formula, symmetry, system, functional, remark, result, expt.
Ca₂FeCo₃Si₄, No. 21, -, HSE06, -, formation energy -0.3 eV atom⁻¹, -
Ca₂Hf₃O₈, No. 12, strained +0.75% in shear between [100] and [010], PBEsol, -, static relative permittivity 16, -
In₂NAs, No. 156, -, HSE06, -, calculated bandgap energy 0.0 eV, -
NiPd3In2, P-3m1, on the lattice of NiCu3In2, HSE06, -, DOS within ~0.2 eV of E_F 0.298 states/eV per atom, -
Ru₂Ge₃, No. 116, ε_biax = +3% in the (001) plane, PET-OMat-S (machine-learned potential), -, ΔE vs. the undeformed cell 27.44 meV per atom; average in-plane stress (tensile positive) 8.826 GPa, -
FeAlO₄, No. 14, -, r2SCAN, not the ground state, min. optical phonon freq. at Γ (imag. as negative) 147.9 1/cm, -
SrZnO2, R-3m, at 6 GPa, r2SCAN+D3(BJ), -, volume per atom 17 Å³/atom, SrZnO2 (Pnma) at ambient pressure: volume 13.90 Å³/atom (diffraction)
MgIr₄Zn₂Ga, No. 123, -, r2SCAN, -, phonon-limited basal-plane resistivity at 300 K 4.729 uOhm cm; c-axis resistivity due to electron-phonon scattering at 300 K 5.092 uOhm cm; λ 0.206; electron mean free path λ (300 K) 19.10 nm, -
BaSrAg₂As₂, No. 164, -, TASK, -, orientationally averaged effective hole mass (harmonic average) 0.105 m_e, -
Mg₂HgZnS₄, No. 115, -, PET-MAD-S 1.6 (machine-learned potential), -, volume per atom 23 Å³/atom, -
La2Ag2SiAl, P3m1, -, BEEF-vdW, -, DOS within ~0.2 eV of E_F 0.807 states/eV per atom, -
TaMnIrAl, No. 216, +1.5% axial strain in the [111] direction, r2SCAN50, -, calculated min. direct gap 3.938 eV; ΔE vs. the undeformed cell 4.523 meV per atom; longitudinal stress in uniaxial tension (+) or compression (−) 7.045 GPa, -
LaPdCuGa, No. 160, -, r2SCAN+rVV10, -, DOS within ~0.2 eV of E_F 0.630 states/eV per atom; mean Fermi speed 4.570 10⁵ m/s, -
VMnGa, No. 107, +1.5% axial strain in the [001] direction, PBEsol, -, min. optical phonon freq. at Γ (imag. as negative) 184.9 1/cm, -
Cu2Al, Cmmm, -, HISS, doubtful: it relaxed to a cell whose proportions differ from the given one's by over 8%, volume per atom 13 Å³/atom, -
TaW₅Mo₂, No. 139, -, r2SCAN, -, phonon-limited basal-plane resistivity at 300 K 4.664 uOhm cm; c-axis resistivity due to electron-phonon scattering at 300 K 4.698 uOhm cm; λ 0.225; electron mean free path λ (300 K) 21.87 nm, -
NaSrAlH₆, No. 216, -, r2SCAN, -, min. optical phonon freq. at Γ (imag. as negative) 68.09 1/cm; average high-frequency dielectric constant 3.567; directionally averaged long-wavelength refractive index 1.889; Δn (n_e − n_o) 0.000, -
InAl₃P₂As₂, No. 160, ε_biax = +2% in the (0001) plane, PBEsol+D3(BJ), -, volume per atom 23 Å³/atom, -
NaAlAsH, No. 186, +1% axial strain in the [112̄0] direction, PBEsol, -, calculated bandgap energy 1.8 eV, -
orthorhombic magnesium silicon nitride, No. 33, +1.2% axial strain in the [100] direction, PBEsol, -, static relative permittivity 9, unstrained MgSiN2 (Pna21): static permittivity 9.5 (powder)
SrSc2SnO6, R3, at 4 GPa, PBEsol, without LO-TO splitting, highest phonon wavenumber at q = 0 (without LO–TO splitting) 691 1/cm, -
Lu₃H₃I₂ClBr₃, No. 8, -, rVV10, -, orientationally averaged effective hole mass (harmonic average) 1.405 m_e; modulus of rigidity (Hill average) 16.73 GPa; Hill Young's modulus E_H 42.36 GPa; ν (Hill average) 0.266, -
α-titanium, No. 194, -, SevenNet-l3i5 (machine-learned potential), -, volume per atom 17 Å³/atom, volume 17.64 Å³/atom (diffraction)
Co₃Al₂Ge₂, No. 71, ε_biax = +1% in the (100) plane, r2SCAN, -, DOS within ~0.2 eV of E_F 0.402 states/eV per atom; ΔE vs. the undeformed cell 2.176 meV per atom; average in-plane stress (tensile positive) 2.841 GPa, -